First-principles data

Within r2SCAN+D3(BJ)-ATM, ordered Mg0.5Cd0.5Te0.25Se0.75 [Pm, No. 6] (remark: doubtful: it includes the strain energy of another functional's geometry) is found to have a ΔE relative to the C2 configuration of 1.144 meV per atom.

Zr3TaIn2C2 [P3m1] was studied in HSE06, where its density of states within about 0.2 eV of the Fermi energy equals 0.273 states/eV per atom, its G_Hill equals 92.46 GPa, its Young's modulus (Voigt–Reuss–Hill average) equals 228.3 GPa, its C11 equals 264.1 GPa, its C12 equals 71.91 GPa and its C13 equals 92.80 GPa.

AlFeSi [C2/m, No. 12] was studied in PBEsol, where its formation energy per atom equals -0.33 eV per atom.

AlCr2LaO6 [R3, No. 146] was studied in HSE06 (remark: not the ground state), where its theoretical electronic band gap equals 4.01 eV.

Measurements on unstrained CuSrSF (P4/nmm) find a band gap of 3.1 eV. Within HSE06, CuSrSF [P4/nmm, No. 129] (under uniaxial strain of -3.6% in the [001] direction) is found to have a theoretical lowest direct bandgap of 2.938 eV, a median of the optical transition energies of 7.742 eV, a strain energy per atom of 5.019 meV per atom and a uniaxial tensile stress (negative in compression) of -2.319 GPa.

Experiment gives Sc (P63/mmc) a volume of 25.00 Å³/atom (diffraction). Within MACE-MPA-0 (machine-learned potential), hcp Sc [P63/mmc] is found to have an atomic volume of 24.3 Å^3/atom.

NiEuSi3 [I4mm, No. 107] was studied in BEEF-vdW, where its magnetic moment per atom equals 1.33 μB/atom.

Within LDA+U, NiCO5 [P1, No. 1] (↑↓↑↓ spin order) is found to have a theoretical electronic band gap of 0.52 eV.

CaRhSe3 [Cmcm] was studied in HSE06, where its theoretical electronic band gap equals 0.00 eV.

SnAl2Se [I-42d, No. 122] was studied in r2SCAN, where its C33 equals 80.58 GPa, its C44 equals 35.89 GPa, its isotropic Poisson ratio (VRH) equals 0.272, its longitudinal sound speed in the polycrystalline material equals 4.811 km/s, its S-wave velocity of the polycrystalline material equals 2.691 km/s and its ΘD (elastic) equals 297.9 K.

CuInSb [I4mm] was studied in r2SCAN, where its density ρ equals 7.659 g cm⁻³, its mean NN distance equals 2.837 angstrom, its lattice parameter a equals 3.166 angstrom, its lattice constant c equals 12.98 angstrom and its Cu-site bond length averaged over the 12 nearest neighbours equals 2.953 angstrom.

InZnAgPd [F-43m, No. 216] was studied in PET-OMat-S (machine-learned potential), where its atomic volume equals 17.2 Å^3/atom.

Within HSE06, CdAl7Ir2Ca2 [P2/m, No. 10] is found to have an atomic volume of 19.4 Å^3/atom.

Experimentally, Ta3LiO8 (C2/c) has a volume of 11.41 Å³/atom (diffraction). L-Ta3LiO8 was studied in MACE-MPA-0 (machine-learned potential), where its atomic volume equals 11.9 Å^3/atom.

CuIr6Fe [P4/mmm, No. 123] (under uniaxial strain of -2.4% in the [110] direction) was studied in HSE12s, where its theoretical electronic band gap equals 0.00 eV.

Within MACE-MPA-0 (machine-learned potential), PdCoO3 [R3, No. 146] (ordering with R3 symmetry, 62% of pairs unlike) is found to have a G_Hill of 47.64 GPa, a Young's modulus (Voigt–Reuss–Hill average) of 130.0 GPa, a highest zone-center phonon frequency of the computed cell of 524.2 cm^-1, a ΔE relative to the R-3 configuration of 18.88 meV per atom, an isotropic Poisson ratio (VRH) of 0.365 and a longitudinal sound speed in the polycrystalline material of 5.856 km/s.

Within r2SCAN-L, PdIr3Mn [Imm2, No. 44] (remark: not the ground state) is found to have a theoretical electronic band gap of 0.00 eV.

Within PBEsol, CeSn [I41/amd] (remark: without LO-TO splitting) is found to have a maximum zone-center phonon frequency (no LO-TO splitting) of 149 cm^-1.

ordered Cs2Rb2Zn0.5Hg0.5Bi2 [C2/m, No. 12] was studied in HSE06, where its lattice parameter a equals 21.56 angstrom, its b-axis lattice constant equals 6.477 angstrom, its lattice constant c equals 11.23 angstrom, its density ρ equals 4.252 g cm⁻³, its mean NN distance equals 3.379 angstrom and its lattice parameter β (conventional cell) equals 100.1 °.

Experimentally, unstrained CoTa2 (I4/mcm) has a = 6.116, c = 4.969 Å (diffraction). Within r2SCAN, CoTa2 [I4/mcm, No. 140] (-2% biaxial strain parallel to (110)) is found to have a lattice parameter a of 6.094 angstrom, a lattice constant c of 4.868 angstrom, a density ρ of 15.47 g cm⁻³, a mean NN distance of 2.539 angstrom, a minimum first-shell distance around Co of 2.434 angstrom and a largest Co–ligand distance in the first coordination shell of 2.622 angstrom.

Within LDA, La2Sc2HfZrPt4 [C222] is found to have a density of states within about 0.2 eV of the Fermi energy of 0.829 states/eV per atom.

Within MACE-MPA-0 (machine-learned potential), Sn5CdSe6 [C2/m] is found to have a compression modulus of 47 GPa.

Within PBEsol, Ag3NO3Se [R3c, No. 161] (under uniaxial strain of +1% in the [1-100] direction) (remark: doubtful) is found to have a hole effective mass mh* harmonically averaged over directions of 1.366 m_e.

Fe5Cd [Cmmm] was studied in PBEsol+DMFT, where its largest long-lived d-shell local moment in the paramagnetic state equals 2.117 Bohr magnetons and its largest unscreened (instantaneous) d-shell local moment equals 2.500 Bohr magnetons.

WIn3Sc3O12 [R3, No. 146] was studied in OFR2 (remark: doubtful), where its electron effective mass m* equals 2.59 m_e.

Ir4Mn3 [I4/mmm, No. 139] was studied in SOGGA (remark: doubtful: it includes the strain energy of another functional's geometry), where its formation energy per atom equals -0.08 eV per atom.

NiGa2 [P4/mmm] was studied in optB88-vdW, where its atomic volume equals 15.7 Å^3/atom.

SnPdS4 [P2/m, No. 10] was studied in optPBE-vdW (remark: doubtful: so small a gap may close between the k-points), where its theoretical electronic band gap equals 0.05 eV.

Within MS1, Al4La2Si4ON [P4/mmm, No. 123] is found to have a density of states within about 0.4 eV of the Fermi energy of 0.440 states/eV per atom.

ZnPd3Y2Si4 [P-4m2, No. 115] (-2% biaxial strain parallel to (001)) was studied in r2SCAN+D3(BJ), where its atomic volume equals 16.6 Å^3/atom.

Within SevenNet-0 (machine-learned potential), TiSrBaSe4 [P21/m, No. 11] (remark: without LO-TO splitting) is found to have a maximum zone-center phonon frequency (no LO-TO splitting) of 338 cm^-1.

Rh2V5Ta [P-4m2, No. 115] (+2% biaxial strain parallel to (001)) was studied in BEEF-vdW (remark: doubtful: the average over energy may be far from the value at the Fermi level itself, and can even change the other way), where its density of states within about 0.2 eV of the Fermi energy equals 0.893 states/eV per atom.